Computed values

[r2SCAN, against HSE06's band edges] monoclinic NiBe16Si16As32 (space group P2), hydrogen in an interstitial position (H_i): position of the defect's donor level below E_CBM = 0.75 eV, acceptor ionization energy = 0.72 eV, distance of the deepest charge transition level from the closer band edge = 0.48 eV, ΔE_form(H_i, q = +1) at the VBM = 1.28 eV
[DFT (r2SCAN)] tetragonal LaAgOTe (space group P4/nmm): E_form = -2.11 eV per atom
[DFT (r2SCAN)] trigonal Na2GeMoO6 (space group P-31c): calculated Eg (direct) = 2.48 eV
[G0W0 with spin-orbit coupling] orthorhombic Be3ZnGa4As4Te4 (space group P2221): calculated energy band gap = 2.25 eV
[DFT (r2SCAN)] monoclinic Ba4La6Si6O25 (space group Pm): magnetic moment per atom = 0.00 μ_B/atom
[DFT (r2SCAN)] rhombohedral Zr2MnAl3 (space group R-3m): rigidity modulus = 89 GPa, modulus of elasticity = 212 GPa
[QSGW with the vertex] tetragonal LiAlGeSiN4 (space group I-4): QP energy gap at the vertex-corrected QSGW level = 5.64 eV, minimum direct band gap from QSGW with vertex corrections = 5.91 eV
[DFT (r2SCAN)] hexagonal YZr3N4 (space group P63/mmc), (10-12) surface plane: workfunction = 2.99 eV
[r2SCAN+rVV10] MgNiIn4Al4F30 (space group P-1): rigidity modulus = 38 GPa, modulus of elasticity = 88 GPa
[DFT (r2SCAN)] orthorhombic ordered Ba0.5Ca0.5Sn (space group Pmn21): E_form = -0.76 eV per atom
[HSE06, of the electrons alone, at long wavelengths] monoclinic Sm2MgZrO6 (space group P21/c): linear birefringence = 0.055, n = 1.996
[r2SCAN+rVV10] zinc-blende cadmium sulfide (space group F-43m): volume per atom = 25.0 Å3/atom; vs measured: volume 24.81 Å³/atom (diffraction)